According to vdW-DF3-opt1, MgZrN2 (P3m1) has an orientationally averaged effective hole mass (harmonic average) of 0.558 mₑ.
At the PET-MAD-S 1.6+D3(BJ) (machine-learned potential) level, cinnabar-type HgSe (P3221) (at 2 GPa) (remark: without LO-TO splitting) shows a highest Γ-point phonon frequency of 227 cm⁻¹. Experiment gives HgSe (F-43m) at ambient pressure a highest zone-centre phonon of 132 cm⁻¹ (far-infrared reflectivity).
At the MACE-MPA-0 (machine-learned potential) level, BaOsGeO6 (P-31m) shows a bulk modulus B of 54 GPa.
At the PET-OMat-S (machine-learned potential) level, Y2CuGe6 (Amm2) (+2% uniaxial strain along [010]) shows a volume per atom of 20 Å³/atom.
At the r²SCAN+rVV10 level, WAsBi (I4/mmm) shows a volume per atom of 23 Å³/atom.
At the hybrid DFT (HSE06) level, BeCd2SeTe2 (Imm2) shows an E_f of -0.6 eV atom⁻¹.
According to MACE-MPA-0 (machine-learned potential), MnNiGa (P6_3/mmc) has a volume per atom of 13 Å³/atom.
At the PBEsol+D3(BJ) level, NaHS (Pmc2_1) (remark: doubtful) shows an orientationally averaged effective hole mass (harmonic average) of 1.670 mₑ.
According to r²SCAN+D3(BJ), C14H8Se2 (P2_1/c) (+2% equibiaxial strain in (100), other strain components zero) has an orientationally averaged effective hole mass (harmonic average) of 3.162 mₑ.
According to mBEEF, Ta6MoW4Ru (Imm2) (remark: doubtful: it includes the strain energy of another functional's geometry) has an E_f of -0.2 eV atom⁻¹.
At the rev-vdW-DF2 level, MoTe2 (P2_1/m) (2 GPa) shows a calculated electronic band gap of 0.0 eV. Experiment gives MoTe2 (1T', P21/m) an optical gap of 0.06 eV (monolayer, mechanically exfoliated, approximate, FTIR absorption).
According to vdW-DF-C09, Ti6IrBi (Pm-3) has a DOS near EF (about ±0.2 eV) of 1.137 states/eV per atom.